Simulation summary

| crystal | symmetry | system | lab value | method | result |
|---|---|---|---|---|---|
| monoclinic Al3As4Ga5Sb4 | Cm | uniaxial strain ε = +2% along [100] | - | DFT (LDA) | cell volume per atom 25 A^3/atom |
| GeGa4Te7 | P-3m1 | - | - | rev-vdW-DF2 | cell parameter a 4.122 angstrom; unit-cell edge length c 21.73 angstrom; density 6.466 g/cm3; mean nearest-neighbour (NN) spacing 2.828 angstrom; minimum first-shell distance around Ga 2.762 angstrom; maximum first-shell bond length around gallium 3.046 angstrom |
| rhombohedral Cd4Mg3S2Se5 | R3m | - | - | PET-OMAD-S (machine-learned potential) | elastic constant C44 12.13 GPa |
| hexagonal AlInO3 | P63/mmc | - | - | GW (G0W0 from PBE) | calculated bandgap energy 4.1 eV |
| SnGeSe4 | P2/m | -1.5% biaxial strain in the (100) plane | - | DFT (LDA) | cell volume per atom 23 A^3/atom |
| tetragonal AlGaN2 | P4/mmm | - | - | DFT-PBE | cell volume per atom 9 A^3/atom |
| orthorhombic GeSiTaTi | Pmm2 | uniaxial strain ε = +1% along [010] | - | PET-OMat-S (machine-learned potential) | ΔE vs. the undeformed cell 0.257 meV per atom; uniaxial tensile stress (negative in compression) 0.519 GPa |
| hexagonal thorium monosilicide | P63/mmc | uniaxial strain ε = -3% along [0001] | unstrained ThSi (Pnma): volume 24.08 Å³/atom (diffraction) | DFT (LDA) | cell volume per atom 31 A^3/atom |
| trigonal Co2MnRuSi2 | P-3m1 | - | - | DFT-PBE | cell volume per atom 12 A^3/atom |
| monoclinic Ge4S3Se5 | C2 | (001) biaxial strain, ε = -1% | - | optB88-vdW | cell volume per atom 26 A^3/atom |
| Sr2SnTiO6 | I4/m | -0.5% biaxial strain in the (100) plane | - | DFT-PBEsol | calculated bandgap energy 3.1 eV |
| TiNbAlC | P-3m1 | -3% uniaxial strain along [0001] | - | PET-OMat-S (machine-learned potential) | cell volume per atom 14 A^3/atom |
| Na2Li2OI2 | I4/mmm | - | - | HSE06@PBE | calculated bandgap energy 4.7 eV |
| α-cristobalite silicon dioxide | - | uniaxial strain ε = -0.5% along [001] | unstrained SiO2 (phase not stated): band gap 9.0 eV (300 K) | HSE06@PBE | calculated bandgap energy 7.3 eV |
| cubic zirconium(IV) nitride | Fd-3m | - | Zr3N4 (cubic Th3P4 type, I-43d): band gap 1.6 eV (direct; spectroscopy combined with theory, soft X-ray spectroscopy) | HSE06@PBE | calculated minimum vertical band gap 1.949 eV |
| orthorhombic CsCuO2 | Cmcm | (001) biaxial strain, ε = -1.5% | CsCuO2 (Cmcm): a = 5.22, b = 12.19, c = 5.43 Å (diffraction, on the paper's own axes) | DFT-PBEsol | cell parameter a 5.181 angstrom; b 11.81 angstrom; unit-cell edge length c 5.473 angstrom; density 4.533 g/cm3; mean nearest-neighbour (NN) spacing 2.087 angstrom; minimum first-shell distance around O 1.825 angstrom |